First-principles data

crystal	symmetry	system	theory	result	lab value
VFeF6	R-3	-	hybrid DFT (HSE06)	Eg (HSE06) 2.29 eV	-
cubic perovskite cesium calcium chloride	-	-	hybrid DFT (HSE06)	calculated energy gap 6.69 eV	-
Ca2CoTeO6	P21/c	-	r2SCAN+U	formation energy from the elements -2.25 eV/atom	-
LiRbSi2O5	P2_1	-	DFT (r2SCAN)	magnetization M 0.00 μB/atom	-
PtCs2P2	Cmcm	-	HSE06 under pressure (with r2SCAN+rVV10's cells and pressures)	HSE06 band gap volume deformation potential 5.03 eV; change in the lowest direct HSE06 energy gap per unit volumetric strain 4.38 eV	-
BaVIr5P2	P4/mmm	-	DFT (r2SCAN)	magnetization M 0.00 μB/atom	-
AlGaBi2O6	Cm	-	r2SCAN+rVV10	V/N 12.2 Å^3/atom	-
RbLiFe2O4	P6322	-	DFT (r2SCAN)	highest magnetic moment on any atom 3.49 μB; μ_0M_s 0.00 T; E(lowest non-FM order) − E(FM) -452 meV per magnetic atom	-
lithium hexafluoroaluminate	R3	-	DFT (PBE)	crystal density 2.75 g/cc; decomposition energy (negative if stable) 12 meV per atom; cohesion energy 4.73 eV/atom	-
cesium tantalate	P4mm	-	DFT (r2SCAN)	formation energy from the elements -2.80 eV/atom	-
ferrous chloride	Pnnm	element: Fe	r2SCAN+U+V	average linear-response Hubbard U (r2SCAN) 5.58 eV; mean linear-response V (metal–ligand, r2SCAN) 0.16 eV	-
Ta3K2Cl9	C2/m	-	G0W0@r2SCAN, before the exciton	calculated G0W0 band gap without excitonic effects 2.79 eV	-
europium disilicide	P-3m1	-	DFT (r2SCAN)	crystal density 5.49 g/cc; decomposition energy (negative if stable) 38 meV per atom; cohesion energy 4.37 eV/atom; D(EF) 0.39 per eV per atom	EuSi2 (phase not stated): density = 5.46 g/cm³ (298 K, tetragonal crystals)
Mn3GeN	Cmcm	-	DFT (PBE)	magnetization M 0.00 μB/atom	Mn3GeN (T4 tetragonal, I4/mcm): saturation moment per atom = 0.158 μB (approximate, extrapolated to 0 K and infinite field)
CuHgO2	C2/m	-	r2SCAN+rVV10	formation energy from the elements -0.59 eV/atom	-
GeSi2O6	Fdd2	-	DFT (PBE)	calculated smallest direct band-gap energy Eg,dir 4.75 eV	-
Ca4Y8Co5Bi	Immm	-	DFT (r2SCAN)	magnetization M 0.00 μB/atom	-
ThCs2Cl6	Fm-3m	-	DFT (r2SCAN)	formation energy from the elements -2.48 eV/atom	ThCs2Cl6 (P-3m1): formation enthalpy = -2128 kJ/mol (298 K, solution calorimetry in hydrochloric acid)
RhLi7	P4/mmm	-	DFT (r2SCAN)	V/N 16.5 Å^3/atom	-
CuB2PS6	C2	-	HSEsol	calculated energy gap 2.13 eV	-
Bi2Ca2TeCl5	R-3m	-	r2SCAN+rVV10	formation energy from the elements -1.87 eV/atom	-
CNBr	Pmmn	-	r2SCAN+D4	formation energy from the elements 0.51 eV/atom	formation enthalpy = 33.58 kcal/mol (298 K)
YKSe2	R-3m	-	hybrid DFT (HSE06)	calculated energy gap 2.77 eV	-
Mg2CaBN3	P4/mmm	-	DFT (PBE)	V/N 12.5 Å^3/atom	-